DFT results

Within r2SCAN+D3(BJ)-ATM, a C substitutional on N in NPdVZr2 (P4/mmm, No. 123) (1/6 substitution) (remark: doubtful: the cells may be in different spin or electronic states, so their differences needn't come from the stated change) is found to have a DOS near EF (about ±0.4 eV) of 0.607 states/eV per atom and a total magnetic moment per cell of 8.269 μ_B.

A nanosheet of NbTe4Zr (C2/m, No. 12) (2-layer slab) was studied in rev-vdW-DF2, where its DOS near EF (about ±0.2 eV) equals 0.592 states/eV per atom.

Within DFT (PBEsol), neutral Cu at an interstitial site in CGe6Si5Sn2 (P1, No. 1) (28-atom simulation cell) (remark: doubtful) is found to have a total magnetic moment per cell of 0.194 μ_B and a maximum atom-resolved spin moment of 0.018 μ_B.

AsB2Nb5 (Fmmm, No. 69) was studied in DFT-LDA, where its DOS near EF (about ±0.4 eV) equals 0.320 states/eV per atom.

K substituting for Sr (site 2 of 2) in BaSr2Cu (R3m) (1 in 14) was studied in HSEsol, where its DOS near EF (about ±0.4 eV) equals 0.859 states/eV per atom.

Within HSE06 hybrid DFT, a Pb substitutional on Si in chalcopyrite MgP2Si (1/10 substitution) is found to have a calculated widest band gap in the vicinity of the Fermi level of 2.077 eV and a calculated E_gap (HOMO-LUMO) of 2.077 eV. In experiments on undoped MgP2Si (chalcopyrite, I-42d), the band gap is 2.34 eV (UV-vis-NIR transmittance).

Within r2SCAN+D4, a nanosheet of SiTe (Cmc2_1, No. 36) (1 monolayer) is found to have a calculated bandgap of 0.75 eV. In the lab, bulk SiTe (amorphous) shows an optical gap of 1.24 eV (mobility edge to mobility edge transition, pump-probe reflectivity).

Ag4CaPd4Sr3 (Pmm2, No. 25) was studied in r2SCAN meta-GGA, where its DOS near EF (about ±0.4 eV) equals 0.328 states/eV per atom, its GH equals 27.62 GPa, its Young's modulus (Voigt–Reuss–Hill average) equals 73.59 GPa, its excess enthalpy over a mechanical mixture of Imma CaPdAg and Imma SrPdAg equals 1.599 meV per atom, its Poisson's ratio (Voigt–Reuss–Hill average) equals 0.332 and its longitudinal sound velocity vl (polycrystalline) equals 3.825 km s⁻¹.

As6Co6Mn2Ti (R-3, No. 148) was studied in SevenNet-l3i5 (machine-learned potential), where its polycrystalline shear wave velocity equals 1.648 km s⁻¹ and its θD from the mean sound velocity equals 226.5 K.

Within SevenNet-0 (machine-learned potential), a neutral vacant Au site in AuIn4IrSr2 (Amm2, No. 38) (32-atom supercell, referenced to the pure elements) is found to have a defect formation enthalpy ΔHf of 1.11 eV.

A Cd substitutional on Ag (13-fold site) in Ag7Pd2 (P-62m, No. 189) (1/21 substitution) was studied in SOGGA (remark: doubtful: it includes the strain energy of another functional's geometry), where its substitution energy E_sub equals -0.51 eV.

Within DFT (PBEsol), the (100) surface of Au8Ga2Mg (C2/m, No. 12) (14.2-Å-thick slab) is found to have a DOS near EF (about ±0.2 eV) of 0.271 states/eV per atom.

A neutral vacant Ge site (next to 3 Au) in Au5Ba4Ge3 (Cm, No. 8) (36-atom simulation cell) was studied in TM, where its DOS near EF (about ±0.4 eV) equals 0.439 states/eV per atom.

Within DFT (PBEsol), Ru substituting for Rh in RhPtGe2 (Pmn21) (1 in 8) is found to have a DOS near EF (about ±0.4 eV) of 0.248 states/eV per atom.

Within DFT (PBEsol), the (110) surface of BrF2HgRb (P2_1/m, No. 11) (11.7-Å-thick slab) is found to have an EA of 4.26 eV.

A Zn substitutional on In (8-fold site) in In5La9Ru4 (I4/mmm, No. 139) (1/10 substitution) was studied in DFT (PBEsol), where its DOS near EF (about ±0.4 eV) equals 0.827 states/eV per atom.